Calculated properties

Formula, Symmetry, System, Method, Remark, Result, experiment
Ni3S (nickel sulfide), Cmcm, "under biaxial strain of +4.5% in the (001) plane, other dimensions fixed", r2SCAN+rVV10, -, density of states N(E) averaged over approximately EF ± 0.2 eV 1.059 states/eV per atom; strain-induced change in total energy 61.90 meV per atom; average of the two in-plane principal stresses (tension taken as positive) 16.79 GPa, -
In2Al5Sb7 (indium aluminum antimonide), I-4m2, -, PBEsol, -, V/N 30.6 Å³/atom, -
YBr2Cl, P1, -, LDA, -, hole effective mass mh* harmonically averaged over directions 0.960 m₀, -
ordered In0.25Ga0.5Al0.25Sb0.5As0.5, Amm2, -, r2SCAN, doubtful: the gap is so narrow that the bands may be inverted, hole effective mass mh* harmonically averaged over directions 0.204 m₀, -
Pd-Ni-Sn compound PdNiSn4, P4/mmm, -, HSE06, -, V/N 21.3 Å³/atom, -
In2GaAlP3Bi, Cm, -, r2SCAN, without LO-TO splitting, ω_max(Γ) 378 cm⁻¹, -
Mo-Ni compound MoNi, P4/nmm, -, HSE06, -, ΔHf 0.21 eV/atom, -
AlB2N3, I-4m2, -, LDA, -, V/N 7.1 Å³/atom, -
ordered RbNaS0.5Te0.5, P4mm, -, HLE17, doubtful, hole effective mass mh* harmonically averaged over directions 1.500 m₀, -
γ-triphosphorus pentanitride, -, at 16 GPa, PBEsol, -, V/N 8.4 Å³/atom, P3N5 (Imm2) at ambient pressure: volume 9.25 Å³/atom (diffraction)
LuY2Cu, P4/mmm, -, r2SCAN, -, density of states N(E) averaged over approximately EF ± 0.2 eV 1.478 states/eV per atom; mean Fermi speed 2.453 10⁵ m/s; direction-averaged ωp 3.466 eV; free-carrier plasma energy in the ab plane 3.944 eV; Drude plasma energy ħω_p along the c axis 2.217 eV; directionally averaged resistivity–mean free path product 12.99 10⁻¹⁶ Ω m², -
Nb-W compound NbW, Fd-3m, uniaxially strained by -3% along [001], PET-OMat-S (machine-learned potential), -, V/N 16.9 Å³/atom, -
Zn2ZrO4 (zinc zirconium oxide), Imma, -, vdW-DF3-opt2, -, electron effective mass m* 0.33 m₀, -
TaSnS3Te, P3m1, -, LDA, -, V/N 21.2 Å³/atom, -
Ti2V2CN, Imm2, -, MACE-MPA-0 (machine-learned potential), without LO-TO splitting, ω_max(Γ) 656 cm⁻¹, -
SrBiSe3 (strontium bismuth selenide), C2/m, -, PBEsol, -, electron effective mass m* 0.21 m₀, -
CoCr2SnO6, R3, -, r2SCAN+rVV10, -, V/N 10.3 Å³/atom, -
ordered HfS1.25Te0.75, Pm, uniaxially strained by +1.6% along [100], r2SCAN+D3(BJ), -, lowest zone-centre optic mode frequency (negative when imaginary) 17.27 cm⁻¹, -
NaAg2GaCl6, R3, on the lattice of NaAg2InCl6, evGW0@r2SCAN, -, theoretical VBM–CBM gap 4.52 eV, -
ordered Mg0.25Cd0.5Hg0.25Te, P-42m, -, PBEsol, -, V/N 34.0 Å³/atom, -
ordered In0.2Al0.8P0.8As0.2, R3m, uniaxially strained by -2% along [1-100], SCAN, -, theoretical minimum direct band gap 2.363 eV, -
Zr4AgGa, I422, -, PET-OMat-S (machine-learned potential), without LO-TO splitting, ω_max(Γ) 232 cm⁻¹, -
Hf-Nb-Ag compound Hf2NbAg, P4/mmm, -, LDA, -, V/N 18.4 Å³/atom, -
InAl4BiSb4, Cm, -, PET-MAD-S 1.6+D3(BJ) (machine-learned potential), -, lowest zone-centre optic mode frequency (negative when imaginary) 40.50 cm⁻¹, -
Ir-Ni-Cu compound IrNiCu, P3m1, -, WC, -, net spin moment 0.20 μB/atom, -
Mg-Ta-Co compound MgTaCo2, P4/mmm, -, LDA, -, theoretical VBM–CBM gap 0.00 eV, -
InAu2Sb (indium gold antimonide), R-3m, uniaxially strained by +0.8% along [1-100], HSE06, -, lowest zone-centre optic mode frequency (negative when imaginary) 76.34 cm⁻¹, -
Hf-Ta-Ni compound Hf2TaNi, P4/mmm, -, optPBE-vdW, -, ΔHf -0.20 eV/atom, -
TiP2O6F2, P-3m1, -, r2SCAN+D3(BJ), without LO-TO splitting, ω_max(Γ) 1174 cm⁻¹, -
ordered Mg0.5Zn0.5Ag, Fm-3m, -, PBEsol, -, cell length a 6.378 Å; crystal density 7.818 g/cm3; mean distance to the closest neighbouring atom 2.762 Å, a = 6.452 Å (diffraction)
Zr-V-Ga compound Zr2VGa3, R-3m, -, PBEsol, -, elastic stiffness coefficient c13 86.25 GPa; elastic stiffness coefficient c33 262.1 GPa; elastic stiffness coefficient c44 91.11 GPa; maximum spin magnetic moment on a single atom 0.307 Bohr magnetons; Poisson's ratio νH in the Hill approximation 0.245; polycrystalline longitudinal sound velocity 5.776 km/s, -
face-centered cubic lead, -, -, LAK, -, V/N 34.9 Å³/atom, volume 30.33 Å³/atom (diffraction)